crystal & space group & case & theory & remark & result & lab value \\
\hline
BrF3 & Cmc21 & - & PBEsol+D3 & - & frequency of the lowest Γ-point optical mode (negative values denote imaginary frequencies) 46.13 cm⁻¹ & - \\
herzenbergite (tin(II) sulfide) & - & - & LDA & - & volume per atom 23.0 Å3/atom & volume = 24.19 Å³/atom (diffraction) \\
hexagonal ZrO & P-62m & +5.4% shear strain between [0001] and [1-100] & HSE03 & without LO-TO splitting & highest phonon wavenumber at q = 0 (without LO–TO splitting) 548 cm⁻¹ & - \\
Ba$_2$MnO$_6$Te & Fm-3m & -0.75% biaxial strain in the (001) plane & r2SCAN & not the ground state & frequency of the lowest Γ-point optical mode (negative values denote imaginary frequencies) 109.0 cm⁻¹ & - \\
VHf2NbC4 & Cmmm & - & PET-MAD-S 1.6 (machine-learned potential) & without LO-TO splitting & highest phonon wavenumber at q = 0 (without LO–TO splitting) 748 cm⁻¹ & - \\
CTi$_3$ & R-3c & on the lattice of Ti3O & HSE06 & without LO-TO splitting & highest phonon wavenumber at q = 0 (without LO–TO splitting) 682 cm⁻¹ & - \\
monoclinic germanium arsenide & - & - & r2SCAN+D3(BJ) & - & average bond length from Ge to its 4 closest atoms 2.453 Å & - \\
ordered Cd$_{0.5}$Zn$_{0.5}$Al$_2$O$_4$ & R3m & - & r2SCAN+rVV10 & - & effective mass of electrons 0.34 m₀ & - \\